First-principles data

HSE06 hybrid DFT predicts that Hg2PbSiP4 (I-4, no. 82) has a calculated bandgap energy of 0.63 eV.
HSE06 hybrid DFT gives AgCuHgSnTe4 (I-4, no. 82) (-1.5% axial strain in the [100] direction) a calculated bandgap energy of 0.24 eV.
DFT (PBEsol) gives Sn6SSe3Te2 (P3m1) a calculated bandgap energy of 0.00 eV.
HSE06 hybrid DFT predicts that CaBi2O6 (P-31m) (+0.5% biaxial strain in the (10-10) plane) has a calculated bandgap energy of 2.75 eV.
rVV10 gives C28H15N5 (P-1) (at 1 GPa) a calculated bandgap energy of 0.00 eV.
HSE06 hybrid DFT gives Ag2GeSiTe4 (Ama2, no. 40) a calculated bandgap energy of 0.20 eV.
HSE06 hybrid DFT gives Li5RhO4 (C2/m, no. 12) a calculated bandgap energy of 1.74 eV.
BEEF-vdW gives cobalt metagermanate (R32, no. 155) (spin-polarized, FM) a calculated bandgap energy of 0.00 eV.
DFT (PBEsol) predicts that W4Al3 (I4/mmm, no. 139) has a calculated bandgap energy of 0.00 eV.
DFT (PBEsol) gives YCrGa5 (P4/mmm, no. 123) (spin-polarized, FM) a calculated bandgap energy of 0.00 eV.
HSE06 hybrid DFT gives CrMnAl (I4mm, no. 107) a calculated bandgap energy of 0.00 eV.
HSEsol gives Ag2CeN2 (P-3m1, no. 164) (+2.4% (0001) biaxial strain) a calculated bandgap energy of 0.73 eV.
DD-RSH-CAM predicts that silica (P2_1/c, no. 14) (-0.75% (100) biaxial strain) has a calculated bandgap energy of 10.98 eV. Experimentally, unstrained SiO2 (quartz, P3121) has a band gap of 9.0 eV (approximate).
PBEsol0 predicts that delafossite-type CuNbN2 has a calculated bandgap energy of 1.87 eV. In experiments on it, the optical gap is 1.3 eV (optical absorption onset).
r2SCAN meta-GGA gives Co7CuN2 (P4/mmm, no. 123) a calculated bandgap energy of 0.00 eV.
HSE06 hybrid DFT predicts that W2Co3PtNi2 (Pmm2, no. 25) (+0.75% axial strain in the [001] direction) has a calculated bandgap energy of 0.00 eV.